The (3 3 1) facet of Pd2ZrGa [Fm-3m] was studied in DFT-r2SCAN, where its work function equals 4.33 eV. Er3Cu3Sb4 [I-43d] was studied in HSE06+D3, where its formation energy equals -0.91 eV per atom. Within r2SCAN+rVV10, fluorite-type YH2 is found to have a formation energy of -0.82 eV per atom. When it is measured, the formation enthalpy is -54 kcal/mol (298.15 K). Within r2SCAN+rVV10, SrAu5 [P6/mmm] is found to have a bulk modulus of 113 GPa. YMnGe [Pnma] was studied in DFT-r2SCAN, where its energy of the cheapest swap of two unlike atoms equals 2.29 eV. Within a fit to the RPA's screening (on r2SCAN's bands), Al17O21N3 [P1] is found to have an inverse range of the screening of 1.46 Å⁻¹. The (1 1 3) facet of ScCo2Ni2InSn2 [P-4m2] was studied in DFT-r2SCAN, where its surface energy equals 1.12 J/m². An isolated As solute atom in LaMnSi2 [Cmcm] was studied in DFT-r2SCAN, where its heat of solution of As equals -0.80 eV, its heat of solution of As at saturation equals 1.22 eV, its change of volume by one atom of As equals 3.9 Å³ and its excess of the heat at saturation over that from the element equals 2.02 eV. Within SCAN, orthorhombic SrHfO3 [Pnma] is found to have a calculated band gap of 4.68 eV. Measurements on SrHfO3 (Pnma) find a band gap of 6.1 eV (film, spectroscopic ellipsometry). PdPtBi2 [P-3m1] was studied in DFT-r2SCAN, where its density equals 13.08 g/cm³, its energy above competing phases equals -6 meV/atom, its cohesive energy equals 3.88 eV/atom and its states at Fermi level equals 0.50 per eV per atom. alacranite (As8S9) (gap: G0W0, wavelength: 589, thickness: 500) was studied in r2SCAN+rVV10, where its calculated Kane energy of the transition across the least direct gap equals 0.00 eV. Ba3Cu4Sb4 [C2/m] was studied in DFT-r2SCAN, where its volume equals 26.8 Å³ per atom. Within r2SCAN+U, a neutral manganese vacancy defect in Na3MnO4 [Pmn2_1] is found to have a change of the net moment by a vacancy of -3 μB. Within r2SCAN+rVV10, Sc3ZrN4 [Cmmm] is found to have a net magnetic moment of 0.00 μB per atom. Ba24CrW7O48 [Fm-3m] was studied in DFT-HSE06, where its calculated band gap equals 2.40 eV. The (110) surface of Fe4Co5Ge [C2/m] was studied in DFT-r2SCAN, where its surface energy equals 2.56 J/m². The (110) surface of HfNb2B4 [Immm] was studied in DFT-r2SCAN, where its surface energy equals 3.17 J/m². Cu2Mn3O8 [C2/m] was studied in DFT-r2SCAN, where its mass that the first step gives off as O2 equals 2.5 %. LiMnTiO4 [C2/c] was studied in r2SCAN+U, where its largest atomic moment equals 3.30 μB, its magnetisation equals 0.00 T and its lead of parallel spins over the best other order equals -16 meV per magnetic atom. Tl4Au6Se5 [P-62c] was studied in DFT-r2SCAN, where its volume equals 28.0 Å³ per atom. ordered Zr0.75Ti0.25O2 [I-42m] was studied in DFT-HSE06, where its volume equals 11.0 Å³ per atom. Ba7Sr8Pd(O2)16 [P1] was studied in r2SCAN0, where its density equals 5.15 g/cm³ and its energy above competing phases equals 58 meV/atom. Y2Mn2O7 [Fd-3m] was studied in r2SCAN+rVV10, where its net magnetic moment equals 0.55 μB per atom. Measurements on Y2Mn2O7 (Fd-3m) find a saturation moment per atom of 0.4818 μB (powder, 5 K, magnetization versus field). GdHg5 [P-62m] was studied in DFT-r2SCAN, where its calculated band gap equals 0.00 eV.